Calculations on Pb2ZnWO6 (lead zinc tungsten oxide) (space group I4/m) with r2SCAN yield a calculated band gap of 2.73 eV.

With PBEsol+SOC, we obtain for AgHoO2 (silver holmium oxide) (space group R-3m) (constrained to the NaHoO2 lattice) a calculated band gap of 0.00 eV.

With HSEsol, we obtain for Ni3Cd (space group Pmm2) a calculated band gap of 0.00 eV.

With vdW-DF-C09, we obtain for Mg8SSe7 (space group P3m1) a calculated band gap of 2.85 eV.

With DD-RSH-CAM, we obtain for Bi2Si3O9 (space group P6_3/m) (at a pressure of 2 GPa) a calculated band gap of 6.39 eV.

Measurements on Al0.5In0.5P (alloy, F-43m) find a smallest direct gap of 2.61 eV (film, 6e+17 carriers per cm³, p-type cladding layer in laser structure, photoreflectance). Calculations on InAlP2 (indium aluminum phosphide) (space group P-4m2) (at a pressure of 2 GPa) with HSE06@PBE yield a calculated band gap of 2.22 eV.

With HSE06, we obtain for beta-CrPO4 (space group Cmcm) (spins ferromagnetic) a calculated band gap of 3.59 eV.

Measurements on unstrained GaSe (P63/mmc) find a band gap of 1.94 eV (photoconductivity onset). With HSE06+D3, we obtain for 2H β-GaSe (uniaxial strain ε = -1% along [0001]) a calculated band gap of 1.87 eV.

With HSE06, we obtain for Ga4Al3N7 (gallium aluminum nitride) (space group R3m) a calculated band gap of 3.09 eV.

Calculations on Pd5S5O3 (space group Cm) with r2SCAN yield a calculated band gap of 0.00 eV.

With GW (G0W0@PBE), we obtain for wurtzite GeC (space group P6_3mc) ((0001) biaxial strain, ε = -1.5%) a calculated band gap of 3.02 eV.

Calculations on TiNb5NiPt intermetallic (space group Pmm2) ((100) biaxial strain, ε = -1.5%) with HSE06 yield a calculated band gap of 0.00 eV.

Calculations on CO2-III ((010) biaxial strain, ε = +2.25%) with HSE06+D3 yield a calculated band gap of 8.33 eV.

Calculations on Y3Fe2Au (space group P4/mmm) (on the lattice of Y3Ru2Au) with HSEsol yield a calculated band gap of 0.00 eV.

Calculations on NiGaSe2 (space group P-4m2) (at 3 GPa) with PBEsol yield a calculated band gap of 0.00 eV.

As measured, U3O8 (Amm2) has a band gap of 1.89 eV (film, UV-vis spectroscopy). Calculations on U3O8 (uranium oxide) (space group Cmmm) (C222 starting geometry) with r2SCAN yield a calculated band gap of 0.26 eV.